We ran r2SCAN meta-GGA on CuTa (Cmcm) and found that its D(E) averaged from about 0.2 eV below to about 0.2 eV above EF is 0.661 states/eV per atom.
We ran r2SCAN+D4 on NaSb (P21/c) (remark: doubtful: it includes the strain energy of another functional's geometry) and found that its formation energy is -0.43 eV/atom. In experiments on it, the formation enthalpy is -66.2 kJ/mol, or -0.343 eV/atom.
We ran PET-OMAD-S (machine-learned potential) on Hg3S2Se (P3m1) and found that its mean atomic volume is 26.5 A^3/atom.
When Al3PAs2 (Imm2) (uniaxially strained by -0.5% along [010]) is calculated with DFT (PBEsol) (remark: doubtful), the effective mass of electrons is 0.31 m0.
We ran r2SCAN meta-GGA on a sheet of NiSe (+4% biaxial strain in its plane) and found that its computed energy gap is 0.00 eV.
When NbAs (I41md) (+2.4% equibiaxial strain in (001)) is calculated with r2SCAN meta-GGA, the lowest Γ-point phonon frequency excluding acoustic modes (imaginary reported as negative) is 142.5 1/cm.
When ScCu2GaO4 (P-3m1) (-3% equibiaxial strain in (0001)) is calculated with DFT (PBEsol) (remark: doubtful), the reciprocal of the direction-averaged inverse hole effective mass is 0.906 m0.
We ran PET-OMat-S (machine-learned potential) on TiW5N6 (C2/m) and found that its G_Hill is 93.96 GPa, its Hill Young's modulus EH is 253.7 GPa, its νH is 0.350, its longitudinal wave speed cL in a polycrystal is 5.487 km s⁻¹, its transverse sound velocity vt of the polycrystalline aggregate is 2.636 km s⁻¹ and its elastic-constant Debye temperature TD is 399.7 K.
When Mg4TeSe3 (P-43m) is calculated with PET-OMat-S (machine-learned potential), the lowest Γ-point phonon frequency excluding acoustic modes (imaginary reported as negative) is 65.27 1/cm.
When ordered GaTe0.25Se0.25S0.5 (P3m1) (-0.8% equibiaxial strain in (0001)) is calculated with PBE+D3(BJ), the lowest Γ-point phonon frequency excluding acoustic modes (imaginary reported as negative) is 21.02 1/cm.
When a sheet of CdI2 is calculated with DFT (PBEsol), the a-axis length is 4.224 angstrom, the average distance from each atom to its closest neighbor is 2.976 angstrom, the thickness t measured between outermost atomic centres is 3.411 angstrom, the shortest Cd nearest-neighbour distance is 2.976 angstrom and the distance from cadmium to the furthest atom in its first coordination sphere is 2.976 angstrom.
When a two-dimensional structure of ordered W0.5Mo0.5S2 (uniaxial strain of +0.8% parallel to the shortest primitive vector) is calculated with Stillinger-Weber (force field) (remark: without LO-TO splitting), the top zone-centre optical mode is 499 1/cm.
We ran DFT (PBEsol) on Sn2GeSiO8 (Cmm2) and found that its reciprocal of the direction-averaged inverse hole effective mass is 1.472 m0.
When Sr3Al2Sn2 (Immm) (+3% equibiaxial strain in (001)) is calculated with MACE-MPA-0 (machine-learned potential), the mean atomic volume is 33.0 A^3/atom. When unstrained Sr3Al2Sn2 (Immm) is measured, the volume is 31.21 Å³/atom (diffraction).
We ran PET-OMat-S (machine-learned potential) on ordered Si0.5Sn0.5 (Cm) and found that its lowest Γ-point phonon frequency excluding acoustic modes (imaginary reported as negative) is 31.91 1/cm.
We ran DFT (PBE) on orthorhombic tridymite (SiO2) (C2221) (ε = +1.5% along [100], all other strain components zero) and found that its computed direct band gap is 5.539 eV. In experiments on unstrained SiO2 (P42/mnm), the optical gap is 8.75 eV (single crystal, 290 K, optical absorption threshold).
We ran PBE+D3(BJ) on NbWS2Te2 (P3m1) (uniaxially strained by +3% along [11-20]) and found that its mean atomic volume is 21.7 A^3/atom.
We ran WC on ZrPdTe4 (P2/m) (remark: doubtful: it includes the strain energy of another functional's geometry) and found that its formation energy is -0.50 eV/atom.
When Pb2NbTiO6 (P4/mmm) is calculated with DFT-LDA, the net magnetic moment μ is 0.00 μ_B/atom.
When brownmillerite Sr2In2O5 (Ima2) (uniaxially strained by +0.8% along [100]) is calculated with MACE-MPA-0 (machine-learned potential), the mean atomic volume is 16.2 A^3/atom. Measurements on unstrained Sr2In2O5 (Ima2) find a volume of 15.46 Å³/atom (diffraction).
When Pd2ZnBi (Fm-3m) (at the lattice parameters of Pd2AgBi) is calculated with DFT (PBEsol) (remark: without LO-TO splitting), the top zone-centre optical mode is 117 1/cm.
We ran PET-OMat-S (machine-learned potential) on Cd3Zn3S5Se (P3m1) and found that its G_Hill is 22.61 GPa, its Hill Young's modulus EH is 59.91 GPa, its elastic tensor component C11 is 85.99 GPa, its elastic tensor component C12 is 43.03 GPa, its elastic tensor component C13 is 37.26 GPa and its elastic tensor component C33 is 106.9 GPa.
When NaInS2 (Pna21) is calculated with DFT (PBEsol), the bulk modulus K is 32 GPa.
When TaWMo2P4 (Cm) is calculated with DFT (PBE), the D(E) averaged from about 0.2 eV below to about 0.2 eV above EF is 0.510 states/eV per atom.
We ran DFT (PBEsol) on La2ScAlO6 (R-3) (-0.8% equibiaxial strain in (0001)) and found that its ε(0) is 34.5.
When Hg2Mn2N (Cmmm) is calculated with DFT (PBE), the computed energy gap is 0.00 eV.
We ran DFT (PBEsol) on a two-dimensional structure of ordered CrI0.5Br2.5 (+2% in-plane biaxial strain) and found that its net magnetic moment μ is 0.75 μ_B/atom.
When InGaSeTe (R3m) is calculated with DFT-LDA (remark: doubtful: the gap is so narrow that the bands may be inverted), the reciprocal of the direction-averaged inverse hole effective mass is 0.074 m0.
We ran MACE-MPA-0 (machine-learned potential) on Cd5HgS3Se3 (Cm) and found that its bulk modulus K is 44 GPa.
When SrVF6 (Cmme) is calculated with r2SCAN meta-GGA, the computed gap between occupied and unoccupied bands at the sampled k-points (may overestimate the band gap, reported as 0 below 0.1 eV) is 0.68 eV.
We ran GFN1-xTB (tight binding) on ordered PbS0.25Se0.5Te0.25 (Pmm2) (-4.5% equibiaxial strain in (001)) and found that its E_strain is 8.557 meV per atom and its mean in-plane normal stress in the tension-positive convention is -1.737 GPa.
We ran PBE0@PBE on Cs2GeCl6 (Fm-3m) (-1.5% equibiaxial strain in (001)) and found that its computed direct band gap is 4.182 eV.